DFT results

Calculations on ordered CuIn<sub>0.5</sub>Ga<sub>0.5</sub>Se<sub>2</sub> [I-4] with r2SCAN yield a unit cell dimension a of 5.701 angstrom, a length of lattice vector c of 11.40 angstrom, a ρ of 5.622 g/cm³ and a mean distance to the closest neighbouring atom of 2.441 angstrom. With r2SCAN+D3(BJ), we obtain for Sn<sub>4</sub>HfS<sub>3</sub>Se<sub>7</sub> [P3m1] a unit cell dimension a of 3.761 angstrom, a length of lattice vector c of 30.70 angstrom, a ρ of 5.752 g/cm³ and a mean distance to the closest neighbouring atom of 2.652 angstrom. When AgNa3O2 (Ibam) is measured, a = 5.463, b = 10.926, c = 5.926 Å (diffraction, on the paper's own axes). Calculations on AgNa<sub>3</sub>O<sub>2</sub> [Ibam] with r2SCAN yield a unit cell dimension a of 5.432 angstrom, a unit-cell parameter b of 10.84 angstrom, a length of lattice vector c of 5.882 angstrom, a ρ of 4.004 g/cm³ and a mean distance to the closest neighbouring atom of 2.230 angstrom. In experiments on SiP (Cmc21), the density is 2.4 g/cm³ (powder). With r2SCAN+rVV10, we obtain for SiP [C2/m] a unit cell dimension a of 15.84 angstrom, a unit-cell parameter b of 3.525 angstrom, a length of lattice vector c of 9.345 angstrom, a ρ of 2.368 g/cm³, a mean distance to the closest neighbouring atom of 2.266 angstrom and a β angle of the conventional unit cell of 107.7 degrees. Calculations on ordered Mg<sub>0.25</sub>Cd<sub>0.5</sub>Hg<sub>0.25</sub>Te [I-42m] with r2SCAN yield a unit cell dimension a of 6.531 angstrom, a length of lattice vector c of 13.10 angstrom, a ρ of 5.706 g/cm³ and a mean distance to the closest neighbouring atom of 2.814 angstrom. Calculations on Zn<sub>2</sub>Cd<sub>4</sub>SeS<sub>3</sub>Te<sub>2</sub> [C2] (-1.5% equibiaxial strain in (001)) with HSE06 yield a unit cell dimension a of 5.903 angstrom, a unit-cell parameter b of 17.76 angstrom, a length of lattice vector c of 6.104 angstrom, a ρ of 5.246 g/cm³, a mean distance to the closest neighbouring atom of 2.524 angstrom and a shortest Se–neighbor distance in the first coordination shell of 2.506 angstrom. Calculations on NbGeAs [I4mm] with r2SCAN yield a unit cell dimension a of 3.404 angstrom, a length of lattice vector c of 8.502 angstrom, a ρ of 8.108 g/cm³ and a mean distance to the closest neighbouring atom of 2.734 angstrom. With PBEsol, we obtain for ordered Cs<sub>0.5</sub>K<sub>0.5</sub>NaTe [P-3m1] a unit cell dimension a of 5.344 angstrom, a length of lattice vector c of 8.819 angstrom, a ρ of 3.603 g/cm³ and a mean distance to the closest neighbouring atom of 3.310 angstrom. Calculations on ordered W<sub>0.75</sub>Mo<sub>0.25</sub>S<sub>0.75</sub>Se<sub>1.25</sub> [P3m1] with r2SCAN+D3(BJ) yield a unit cell dimension a of 3.247 angstrom, a length of lattice vector c of 25.64 angstrom, a ρ of 8.076 g/cm³, a mean distance to the closest neighbouring atom of 2.467 angstrom, a shortest Se–neighbor distance in the first coordination shell of 2.513 angstrom and a longest Se bond length in the first coordination shell of 2.525 angstrom. With r2SCAN, we obtain for ZnBa<sub>2</sub>Te<sub>2</sub>F<sub>2</sub> [P-4m2] a unit cell dimension a of 4.438 angstrom, a length of lattice vector c of 9.535 angstrom, a ρ of 5.598 g/cm³, a mean distance to the closest neighbouring atom of 2.676 angstrom, a shortest Te–neighbor distance in the first coordination shell of 2.698 angstrom and a longest Te bond length in the first coordination shell of 2.698 angstrom. Calculations on Rh2PdAuNi4Ge4 [I4mm] with r2SCAN yield a unit cell dimension a of 5.091 angstrom, a length of lattice vector c of 12.44 angstrom, a ρ of 10.65 g/cm³, a mean distance to the closest neighbouring atom of 2.386 angstrom, a shortest Ge–neighbor distance in the first coordination shell of 2.342 angstrom and a longest Ge bond length in the first coordination shell of 2.655 angstrom. As measured, PbCsBr3 (Pnma) has a = 8.258 Å (powder XRD, on the paper's own axes). As measured, unstrained PbCsBr3 (orthorhombic, Pnma) has a density of 4.87 g/cm³ (300 K). With r2SCAN, we obtain for orthorhombic PbCsBr<sub>3</sub> ([010] axis strained uniaxially by -0.8%) a unit cell dimension a of 9.895 angstrom, a unit-cell parameter b of 4.574 angstrom, a length of lattice vector c of 16.96 angstrom, a ρ of 5.016 g/cm³, a mean distance to the closest neighbouring atom of 3.114 angstrom and a shortest Cs–neighbor distance in the first coordination shell of 3.697 angstrom. With HSE06, we obtain for Ga<sub>3</sub>CuAs<sub>2</sub>Se<sub>2</sub> [P-4m2] (under 3 GPa pressure) a unit cell dimension a of 3.939 angstrom, a length of lattice vector c of 11.18 angstrom, a ρ of 5.557 g/cm³, a mean distance to the closest neighbouring atom of 2.408 angstrom, a shortest Ga–neighbor distance in the first coordination shell of 2.416 angstrom and a longest Ga bond length in the first coordination shell of 2.429 angstrom. With r2SCAN, we obtain for Ag<sub>2</sub>Pt<sub>5</sub>Pd [Immm] ([001] axis strained uniaxially by -0.8%) a unit cell dimension a of 5.550 angstrom, a unit-cell parameter b of 5.571 angstrom, a length of lattice vector c of 8.047 angstrom, a ρ of 17.32 g/cm³, a mean distance to the closest neighbouring atom of 2.775 angstrom and a shortest Ag–neighbor distance in the first coordination shell of 2.775 angstrom. Calculations on ordered Ba<sub>0.5</sub>Ca<sub>0.5</sub>BiO<sub>2</sub>I [Amm2] (+2% equibiaxial strain in (001)) with r2SCAN yield a unit cell dimension a of 5.888 angstrom, a unit-cell parameter b of 6.004 angstrom, a length of lattice vector c of 13.65 angstrom, a ρ of 6.287 g/cm³, a mean distance to the closest neighbouring atom of 2.562 angstrom and a shortest Bi–neighbor distance in the first coordination shell of 2.220 angstrom. With r2SCAN, we obtain for PbMg4SeTe4 [I4/mmm] (at 4 GPa) a unit cell dimension a of 4.151 angstrom, a length of lattice vector c of 29.27 angstrom, a ρ of 5.887 g/cm³ and a mean distance to the closest neighbouring atom of 2.860 angstrom.